Calculated properties

At the GFN1-xTB (tight binding) level, TiS2 (P-3m1) (biaxially strained by +3% in the (0001) plane) (remark: doubtful: it relaxed to a cell whose proportions differ from the given one's by over 8%) shows a volume of 18.0 Å³ per atom. Measurements on unstrained TiS2 (P-3m1) find a volume of 18.96 Å³/atom (diffraction).

According to r2SCAN+D3(BJ)-ATM, WMoO4 (P-6m2) has a volume of 11.5 Å³ per atom.

At the MACE-MPA-0 (machine-learned potential) level, Sr3HfTiO7 (I4mm) (under uniaxial strain of -0.75% in the [001] direction) shows a volume of 14.1 Å³ per atom.

At the DFT-r2SCAN level, TiSiC2 (Cm) (biaxially strained by -1.2% in the (001) plane) (remark: doubtful) shows a mean electron mass of 0.57 electron masses.

At the PBE+D3 level, Ag2CuAl (P3m1) (under uniaxial strain of -1.6% in the [11-20] direction) (remark: doubtful) shows a mean Fermi velocity of 9.414 10⁵ m/s.

At the MACE-MPA-0 (machine-learned potential) level, Ba2ScGaO4F2 (I4/mmm) shows a volume of 14.2 Å³ per atom.

According to LAK, diamond-cubic Ge has a volume of 24.3 Å³ per atom. Experiment gives Ge (Fd-3m) a volume of 22.64 Å³/atom (298 K, diffraction).

According to DFT-r2SCAN, InAl2P2As (I-4m2) has an energy of formation of -0.58 eV per atom.

At the PBE+D3(BJ) level, CuCdSn2O6 (R3) shows a density of states within about 0.2 eV of the Fermi level of 0.368 states/eV per atom, a spin polarisation near the Fermi level of -99.09 % and a largest spin moment on one atom of 0.689 μB.

According to SevenNet-l3i5+D3(BJ) (machine-learned potential), SnSi3O8 (Pmmm) has a volume of 9.0 Å³ per atom.

According to rev-vdW-DF2, ScBN2 (Pmm2) has an energy of formation of -0.91 eV per atom.

According to DFT-PBE, an ultrathin sheet of VS2 has an electron affinity of 5.96 eV.

According to DFT-r2SCAN, Ga5Sc3N8 (P3m1) (in the Ga5Al3N8 lattice) has a mean distance to the nearest neighbour of 1.899 Å and a mean distance from the Sc site to its 4 nearest neighbours of 1.978 Å.

According to mBJ, Ba2ZrSnO6 (P4/mmm) (+1.2% biaxial strain in the (001) plane) has a hole mass (harmonic mean over directions) of 1.808 m_e.

At the DFT-PBE level, NbP2 (C2/m) (remark: doubtful: it includes the strain energy of another functional's geometry) shows an energy of formation of -0.69 eV per atom.

According to DFT-r2SCAN, CaMg4Sc (R3m) has a calculated band gap of 0.00 eV.